sphalerite-type copper(I) fluoride by vdW-DF-cx → lattice constant a 4.797 Å
nickel orthotellurate (R3) by vdW-DF-cx → spin moment of Ni 1.46 μB [measured: ordered moment 1.93 μB (for Ni, taken as equal on the three Ni sites, at 1.5 K, by neutron diffraction, on a powder)]
beta-Ti₃Au by rev-vdW-DF2 → lattice constant a 5.068 Å [measured: a = 5.096 Å (A15, X-ray diffraction)]
CZTSe (I4̄2m) by OFR2 → lattice constant a 5.654 Å, lattice constant c 11.321 Å [measured: a = 5.688, c = 11.338 Å (diffraction)]